First-principles data

PdIr3Y4 (P4/mmm) by PET-OMat-S (machine-learned potential) → bulk modulus B_0 114 GPa
NbNaO2 (R3m) by vdW-DF3-opt2 → V/N 11 A^3/atom [experiment: NbNaO2 (P63/mmc): volume 11.01 Å³/atom (diffraction)]
wurtzite zinc(II) selenide, at 1 GPa by GGA-PBEsol (remark: without LO-TO splitting) → highest phonon wavenumber at q = 0 (without LO–TO splitting) 220 cm⁻¹ [experiment: ZnSe (zinc blende, F-43m) at ambient pressure: highest zone-centre phonon 205 cm⁻¹ (powder, 300 K, Raman scattering)]
Zn3Se2Te (Imm2), +1.5% biaxial strain in the (001) plane by GGA-PBEsol (remark: doubtful) → mean high-frequency relative permittivity 8.145, n_avg (long-wavelength limit, mean over directions) 2.854
Ga3BN3P (P3m1) by r²SCAN → V/N 12 A^3/atom
BePb2SSe2 (Imm2) by GGA-PBEsol → lowest Γ-point phonon frequency excluding acoustic modes (imaginary reported as negative) -262.6 cm⁻¹
Li6TePo2 (Immm) by r²SCAN → mean high-frequency relative permittivity 5.026, n_avg (long-wavelength limit, mean over directions) 2.242
ZnCuBa4 (P4/mmm) by HSE → bulk modulus B_0 14 GPa
HfGeTe (P4/nmm) by GGA-PBEsol → ρ_calc 10.14 g/cm3, average nearest-neighbour interatomic distance 2.828 Å, length of lattice vector a 3.842 Å, c lattice constant 8.405 Å, average distance from the Te site to its 5 nearest neighbors 2.976 Å [experiment: density 9.88 g/cm³ (tetragonal, X-ray density), a = 3.87, c = 8.5 Å]
Ga2BN2P (Imm2), -1% uniaxial strain along [001] by r²SCAN (remark: without LO-TO splitting) → highest phonon wavenumber at q = 0 (without LO–TO splitting) 815 cm⁻¹
CaSr2SbBr3 (P4/mmm) by DFT-LDA → mean high-frequency relative permittivity 5.197, n_avg (long-wavelength limit, mean over directions) 2.280
titania (TiO2) (C2/m) by r²SCAN+D3(BJ)-ATM → theoretical band gap 2.8 eV [experiment: TiO2 (phase not stated): band gap 3.0 eV (298 K)]